DFT results

NaCl-type thallium iodide(001) surface, slab thickness = 7.1 Å by HSE → E_vac − E_CBM 2.36 eV; vs experiment: TlI (Cmcm): electron affinity 3 eV
rhombohedral PbSiGe₂(112̄0) surface in R3m, No. 160, slab thickness = 10.4 Å by GGA-PBEsol → D(E) averaged from about 0.2 eV below to about 0.2 eV above E_F 0.310 states/eV per atom
monoclinic Al₂GeSiO₇(010) surface in Cm, No. 8, slab thickness = 7.9 Å by PBE+D3(BJ) (remark: doubtful: it includes the strain energy of another functional's geometry) → γ_surf 1.79 J/m2
rhombohedral indium oxide, Mo_In center, 1-in-12 replacement by RPBE (remark: doubtful: it includes the strain energy of another functional's geometry) → energy of substitution 0.41 eV
tetragonal ZrHfGe₂S₂ in P4mm, No. 99, P_S center (next to 4 Hf and 1 Zr), 1-in-8 replacement by r²SCAN → energy of substitution 0.81 eV
tetragonal InScN₂ in P4/mmm, No. 123 by GGA-PBEsol → mean atomic volume 11.9 A^3/atom
tetragonal Al₂AsP in P4̄m2, No. 115 by LDA → maximum phonon frequency at Γ (simulation cell) 420.1 1/cm, mixing enthalpy with respect to F4̄3m AlP and F4̄3m AlAs 6.304 meV/atom
Hf4S7Se in P3m1, As substituting for S (site 2 of 3), 1 in 21 by PBE+D3(BJ) (remark: doubtful) → total magnetization of the cell 0.251 μB, maximum atom-resolved spin moment 0.040 μB
orthorhombic Fe₃Co₃P₄ in Pmm2, No. 25 by r²SCAN → magnetic moment per atom 0.47 Bohr magnetons per atom
EuF2 in Fm-3m by GGA-PBEsol → magnetic moment per atom 2.33 Bohr magnetons per atom
gamma-TaNO(100) surface, slab thickness = 6.2 Å by HSE06@PBE → computed smallest valence-to-conduction band gap at the same k-point 3.859 eV; vs experiment: bulk TaNO (C2/m): smallest direct gap 2.59 eV (powder, optical)
rhombohedral AlInO₃ in R3c, No. 161, Zn_Al center, 1-in-8 replacement by PBE+D3 → computed widest gap in the density of states around E_F 2.271 eV, computed E_LUMO − E_HOMO 0.000 eV
monoclinic GaInSc₄Y₂N₈ in Pm, No. 6 by GGA-PBEsol → formation energy from the elements -1.46 eV atom⁻¹
orthorhombic SnSi₅(010) surface in Imm2, No. 44, slab thickness 5.9 Å, H-passivated by r²SCAN → slab thickness between the outermost non-H nuclei 4.174 Å, closest contact distance among atoms other than hydrogen 2.340 Å
trigonal ZnMgTe₂ in P3m1, No. 156, N_Te center (next to 3 Mg and 1 Zn), 1-in-18 replacement by PET-OMat-S (machine-learned potential) → energy of substitution 1.07 eV
hexagonal boron arsenide (BAs) in P6₃/mmc, No. 194 by rev-vdW-DF2 → lattice parameter a 3.392 Å, theoretical density 3.846 g/cc, average distance from each atom to its closest neighbor 1.958 Å, average interlayer distance d 3.715 Å; vs experiment: BAs (zincblende, F-43m): density 5.22 g/cm³ (300 K)
monoclinic Ti₄N₄SO in Cm, No. 8 by GGA-PBEsol → effective mass of electrons 1.02 m₀
monoclinic Pb₃S₂Se in C2/m, No. 12 by LDA (remark: doubtful: it includes the strain energy of another functional's geometry) → formation energy from the elements -0.67 eV atom⁻¹
trigonal Zn₂MgS₂Se(112̄0) surface in P3m1, No. 156, slab thickness = 7.9 Å by PW91 → E_vac − E_CBM 3.32 eV
InAlN2 in P3m1, neutral In vacancy (site 3 of 3), 36-atom cell, from the pure elements by GGA-PBE → formation energy E_f 5.47 eV
orthorhombic TiSiGe in Fdd2, No. 43 by PW91 → mean atomic volume 15.2 A^3/atom
CSi7 in Pm by GFN1-xTB (tight binding) → mean atomic volume 18.8 A^3/atom
monoclinic Bi₃SbTe₆ in Cm, No. 8 by PBE+D3(BJ) → lattice parameter a 7.552 Å, lattice constant b 4.360 Å, unit-cell edge length c 20.21 Å
face-centered cubic palladium(001) surface, slab thickness = 21.3 Å by GGA-PBE → D(E) averaged from about 0.2 eV below to about 0.2 eV above E_F 2.157 states/eV per atom
rhombohedral Ga₃AlAg₄O₈ in R3̄m, No. 166 by GGA-PBEsol → bulk modulus K 160 GPa
BiCuSeO in P4/nmm, (100) surface, 5.8 Å film by LDA → vacuum work function 4.18 eV
trigonal Cd₂AsBr(112̄0) surface in P3m1, No. 156, slab thickness = 4.2 Å by GGA-PBEsol → average distance from each atom to its closest neighbor 2.644 Å, vertical distance between the film's topmost and bottommost nuclei 2.702 Å, smallest interatomic separation 2.624 Å
rhombohedral GaInSe₃ in R3m, No. 160 by PBE+D3(BJ) (remark: without LO-TO splitting) → highest-frequency Γ mode without LO–TO splitting 285 1/cm
TaTiO4 in Cmmm, (010) surface, 10.2 Å film by GGA-PBE → D(E) averaged from about 0.2 eV below to about 0.2 eV above E_F 0.433 states/eV per atom, spin polarization P close to the Fermi level 78.56 %, maximum atom-resolved spin moment 0.595 μB
ilmenite-type cadmium metastannate(0001) surface, slab thickness = 15.0 Å by GGA-PBE → E_vac − E_CBM 4.84 eV
HfSSe in P2/m by rev-vdW-DF2 → mean atomic volume 23.5 A^3/atom
orthorhombic InAgOSe in I2₁2₁2₁, No. 24 by LDA (remark: doubtful) → D(E) averaged from about 0.4 eV below to about 0.4 eV above E_F 0.073 states/eV per atom